[DD-RSH-CAM] cubic BiTiBaNaO₆ (F4̄3m), +1% biaxial strain in the (001) plane: calculated band gap = 2.99 eV
[ωB97X] triclinic C₁₄N₂H₆SeS (P1), at 1.5 GPa: calculated band gap = 6.60 eV
[HSE06@PBE] Pb2SSe, sheet: calculated band gap = 1.81 eV
[HSE06+D3] monoclinic GaAl₃Ge₄Se₄ (Pm): calculated band gap = 1.31 eV
[rev-vdW-DF2] CdI2-type hafnium diselenide, +3.38% shear strain between [11-20] and [1-100]: calculated band gap = 0.18 eV [experiment: unstrained HfSe2 (P-3m1): band gap = 1.1 eV]
[LDA] monoclinic ordered Ge₀.₅Si₃.₅C (Cm): calculated band gap = 0.00 eV
[HSE06] half-Heusler hafnium nickel tin (F4̄3m): calculated band gap = 0.49 eV [experiment: band gap = 0.49 eV (roughly, above 200 K, from the activation of conduction, on a single crystal)]
[PBEsol] tetragonal RhPtMnTa (I4̄m2): calculated band gap = 0.00 eV
[HSE06] TaCo4Al5 (P4/mmm): calculated band gap = 0.00 eV
[HISS] rhombohedral Ag₃K₃SbAs (R3m), at 3 GPa: calculated band gap = 1.74 eV
[MS2] tetragonal Hg₃BeTe₄ (P4̄m2) (remark: doubtful: the gap is so narrow that the bands may be crossed or inverted): calculated band gap = 0.11 eV
[HSE06+D3(BJ)] monoclinic C₁₀H₄Br₂N₄S₄ (P2₁/c): calculated band gap = 2.00 eV
[TPSS] trigonal In₂AgAu (P3m1), at 1 GPa: calculated band gap = 0.00 eV
[HSEsol] CoAl2SeO8 (Cmmm), on the lattice of CoAl2TeO8: calculated band gap = 1.62 eV
[r2SCANh] orthorhombic Hg₅MgS₆ (C222): calculated band gap = 0.94 eV
[HSEsol] monoclinic ReHf₂S₃Se₃ (Cm): calculated band gap = 0.00 eV
[PBEsol] TiV3Co4Si4 (Pm): calculated band gap = 0.00 eV
[HSE06] trigonal Mg₃Co₂ (P3̄m1): calculated band gap = 0.00 eV
[HSE12s] BaCa3Rh6Cu2 (R3m), -1.2% uniaxial strain along [0001]: calculated band gap = 0.00 eV
[GW (G₀W₀@PBEsol)] 4H-germanium carbide, -3% uniaxial strain along [0001]: calculated band gap = 2.60 eV
[HSE06] Nb3GeN (Cmcm), on the lattice of V3GeN: calculated band gap = 0.00 eV
[HSE06] ZrO2 (Pca21), -3% biaxial strain in the (010) plane: calculated band gap = 5.61 eV [experiment: ZrO2 (phase not stated): band gap = 5.8 eV (gate oxide)]
[HSE06] Mg2TiO4 (P4122): calculated band gap = 5.29 eV
[r2SCAN] KSeO4 (P-1), +0.75% uniaxial strain along [100]: calculated band gap = 4.03 eV
[HISS] orthorhombic VTiTa₂O₈ (Cmmm) (remark: doubtful): calculated band gap = 1.72 eV
[DSH] monoclinic C₂₂H₁₈N₂O₂S₄ (P2₁/c), at 2 GPa: calculated band gap = 2.82 eV
[PBEsol] tetragonal NbCs₂O₃F (I4mm), on the lattice of Rb2NbO3F: calculated band gap = 1.66 eV
[PBEsol] tetragonal Au₂Fe₃ (P4/mmm), on the lattice of Fe3Ni2: calculated band gap = 0.00 eV
[HSE06] brookite titanium dioxide: calculated band gap = 3.80 eV [experiment: band gap = 3.2 eV (brookite, direct)]
[WC] Ta4Mo3Ir (Pmmm): calculated band gap = 0.00 eV
[HSE06] Sn2Ge3Se2Te3 (Imm2), +3% uniaxial strain along [001], other dimensions held: calculated band gap = 0.29 eV
[SCAN+rVV10] Ni5Co2Sn (I4/mmm): calculated band gap = 0.00 eV